Simulation summary

We ran PET-OMAD-S (machine-learned potential) on HfPtGe2 [Pmn21] and found that its volume per atom is 17.5 Å³ per atom.

When Pt2Pd6SiGe7 [Cm] is calculated with DFT (r2SCAN), the volume per atom is 16.1 Å³ per atom.

We ran MACE-MPA-0 (machine-learned potential) on CuAsN2 [I-42d] and found that its volume per atom is 11.6 Å³ per atom.

When Ag4GeCS6 [Cm] is calculated with DFT-PBE, the volume per atom is 24.3 Å³ per atom.

We ran MACE-MPA-0 (machine-learned potential) on La3Y3Nb2O14 [C2] and found that its volume per atom is 14.4 Å³ per atom.

We ran DFT-PBEsol on LaMnRuSi2 [I-4m2] and found that its volume per atom is 17.0 Å³ per atom.

We ran PET-OMAD-S (machine-learned potential) on rutile VO2 [P42/mnm] and found that its volume per atom is 9.5 Å³ per atom. Experiment gives it a volume of 9.77 Å³/atom (diffraction).

When ZnCdP2O6 [R3] is calculated with PBE+D3, the volume per atom is 14.3 Å³ per atom.